crystal & symmetry & case & method & volume [Å3/atom] & experiment \\
\hline
AuScSe2 & P3m1, No. 156 & - & DFT (PBEsol) & 24.5 & - \\
CsCl-type ScCu & - & - & DFT (PBEsol) & 16.6 & volume = 17.26 Å³/atom (diffraction) \\
B5P3As2 & R3m, No. 160 & under biaxial strain of +3% in the (0001) plane & DFT-LDA & 12.7 & - \\
cinnabar-type HgSe & P3221 & +0.5% biaxial strain in the (0001) plane & PBE+D3(BJ) & 26.1 & unstrained HgSe (F-43m): volume = 28.07 Å³/atom (diffraction) \\
HfZrMo4N6 & R3, No. 146 & under biaxial strain of -1.6% in the (0001) plane & DFT (PBE) & 10.5 & - \\
Al2NP & P-4m2 & - & DFT (PBE) & 15.1 & - \\
SnSi5C6 & R3, No. 146 & under biaxial strain of -1.6% in the (0001) plane & MACE-MPA-0 (machine-learned potential) & 11.1 & - \\
Ba2F2ClI & P4mm, No. 99 & [110] axis strained uniaxially by +1% & DFT-LDA & 24.5 & - \\
La2O2Se & P-3m1 & +1% biaxial strain in the (10-10) plane & DFT (PBEsol) & 20.3 & unstrained La2O2Se (P-3m1): volume = 20.44 Å³/atom (diffraction) \\
W2CrReO12 & Imm2, No. 44 & - & DFT (PBEsol) & 13.4 & - \\
Al2Hf2O7 & C2/m, No. 12 & - & DFT (PBEsol) & 12.0 & - \\
AlAsO4 & P3221 & - & SevenNet-l3i5 (machine-learned potential) & 14.5 & volume = 13.66 Å³/atom (diffraction) \\